r2SCAN meta-GGA predicts that Pd₅Al₂Si (Pbam, no. 55) has a formation energy from the elements of -0.77 eV/atom.
r2SCAN+rVV10 predicts that KAg (R3̄m, no. 166) has an E_exf per unit area of 12.2 meV/Å^2.
r2SCAN meta-GGA gives B2 TiTc an atomic volume of 14.8 Å³ per atom. Experiment gives it a volume of 15.04 Å³/atom (diffraction).
HSE06, as a correction to r2SCAN gives the (010) facet of double perovskite La₂MgTiO₆ a HSE06 electron affinity of 2.18 eV and an ionization energy (HSE06) of 7.19 eV.
r2SCAN meta-GGA predicts that the (010) surface of SnIrO4 (P21/c) has a surface formation energy of 1.83 J/m2.
r2SCAN meta-GGA gives Tl₃VSe₄ (I4̄3m, no. 217) a STH level depth of 0.46 eV and a self-trapped hole (STH) binding energy of 0.02 eV.
r2SCAN meta-GGA gives SrTi5O11 (P21/c) an atomic volume of 11.6 Å³ per atom.
DFT (PBEsol) predicts that NdScSi (I4/mmm) has an atomic volume of 23.5 Å³ per atom.
r2SCAN meta-GGA predicts that NaBiS₂ (R3̄m, no. 166) has a crystal density of 5.14 g/cc, a formation energy with respect to competing phases of -95 meV atom⁻¹ and a cohesive energy per atom of 3.20 eV/atom.
r2SCAN meta-GGA predicts that the (112) surface of Nb3Ni3Ga2 (Cmcm) (no spin) has a WF of 4.09 eV.
r2SCAN meta-GGA gives LaSi₃N₅ (P2₁2₁2₁, no. 19) a B0 of 178 GPa.
the study of adsorption in HSE06 (starting from r2SCAN's structures) predicts that the (111) facet of TiNiSb (F4̄3m, no. 216) has a DFT-HSE06 adsorption energy of atomic hydrogen of -1.03 eV, a DFT-HSE06 adsorption energy of atomic chlorine of -2.40 eV and a HSE06 adsorption energy of H relative to that of Cl of 1.37 eV.
r2SCAN+rVV10 gives CsTeF₅ (Pnma, no. 62) a B0 of 18 GPa.
r2SCAN meta-GGA predicts that MgSn2O5 (Cmcm) has a crystal density of 5.46 g/cc, a formation energy with respect to competing phases of 57 meV atom⁻¹ and a cohesive energy per atom of 4.90 eV/atom.
r2SCAN+rVV10 predicts that Ag₂MgSiSe₄ (I4̄, no. 82) has an atomic volume of 24.8 Å³ per atom.
r2SCAN meta-GGA predicts that the (010) surface of Pd13B2 (P-1) has a surface formation energy of 1.71 J/m2.
r2SCAN+rVV10 predicts that BiInTe (P3̄m1, no. 164) has a crystal density of 6.86 g/cc, a formation energy with respect to competing phases of 37 meV atom⁻¹, a cohesive energy per atom of 2.83 eV/atom and a Fermi-level density of states of 0.04 per eV per atom.
r2SCAN meta-GGA gives D024 TiNi₃ a total magnetic moment per atom of 0.00 μB per atom.
r2SCAN meta-GGA predicts that LaCu₃Ni₄O₁₂ (Im3̄, no. 204) has an atomic volume of 9.4 Å³ per atom.
r2SCAN meta-GGA predicts that Sc₄GeN₃ (P6₃/mmc, no. 194) has a total magnetic moment per atom of 0.00 μB per atom.
r2SCAN meta-GGA gives the (331) facet of UNi₄Pt (F4̄3m, no. 216) a surface formation energy of 2.29 J/m2.
r2SCAN+rVV10 gives a neutral missing Te atom in DyAgTe₂ (P4̄2₁m, no. 113) (under tellurium-rich conditions) an energy of formation of 3.07 eV.
r2SCAN meta-GGA predicts that the (100) facet of NaZnAs (P4/nmm, no. 129) (remark: on (100), next to As and Zn) has an activation barrier Ea for dissociative adsorption of H₂(g) calculated with the r2SCAN functional of 0.87 eV, a r2SCAN E_act for H₂_ads dissociation of 0.94 eV and an energy of the H₂ dissociation transition state with the r2SCAN functional of 0.87 eV.
r2SCAN+rVV10 gives SmZnPO (R3̄m, no. 166) (remark: 4f moments left out) a total magnetic moment per atom of 0.00 μB per atom.
HSE06 hybrid DFT predicts that BiScO4 (P-421m) has a calculated minimum direct energy gap of 1.84 eV and a calculated electronic band gap Eg with SOC included of 1.88 eV.
RPBE gives SrPd₆As₄ (P6̄m2, no. 187) (remark: +1.09 eV and +0.61 eV on other faces) an E_ads(H) − E_ads(CO) (RPBE) of 1.04 eV.
r2SCAN meta-GGA gives the (101̄3) facet of Fe₄Ti₂O₉ (P3̄, no. 147) a surface formation energy of 0.93 J/m2.
the study of a defect (r2SCAN, against HSE06's band edges) predicts that substitutional Rh on the Si site in Zn₂SiO₄ phase IV has a defect formation energy at mid-gap under the most favorable growth conditions of 3.22 eV.
r2SCAN meta-GGA predicts that Gd3Sc2Al3O12 (P1) (remark: the magnetic order is undecided) has a total magnetic moment per atom of 0.35 μB per atom.
r2SCAN+rVV10 predicts that Ag₂BeSnTe₄ (I4̄2m, no. 121) has an atomic volume of 29.9 Å³ per atom.
r2SCAN meta-GGA gives ZrAuGa₂ (P4/mmm, no. 123) a total magnetic moment per atom of 0.00 μB per atom.
r2SCANh predicts that ordered Sr₂MnGe₁.₇₅Si₀.₂₅OS₆ (Cm, no. 8) has an Eg (r2SCANh) of 3.36 eV.